Simulation summary

## LaBa2SbO6 (R-3), (0001) in-plane biaxial strain of +1%
PBE results
computed lowest direct bandgap: 3.755 eV

## ordered Sn0.5Ge0.5Se (Cmc21), (100) in-plane biaxial strain of +2.4%
rev-vdW-DF2 results
longest Se bond length in the first coordination shell: 3.492 Å

## pyrochlore Ta2Sn2O7
MACE-MPA-0 (machine-learned potential) results
V/N: 14.0 Å³ per atom
experiment: volume = 13.04 Å³/atom (diffraction)

## CaLi2Si (Pm-3m)
MACE-MPA-0 (machine-learned potential) results
bulk modulus B: 32 GPa

## WC-type vanadium mononitride
PBE results
average Fermi velocity: 2.518 10⁵ m/s

## MnLaCsO4 (P4/nmm)
PBE+U results
net spin moment: 0.43 Bohr magnetons per atom

## KB2C6 (Amm2)
PBE results
V/N: 14.0 Å³ per atom

## HgRbBr3 (Pm-3m)
PBE results
remark: without LO-TO splitting
ω_max(Γ): 134 cm-1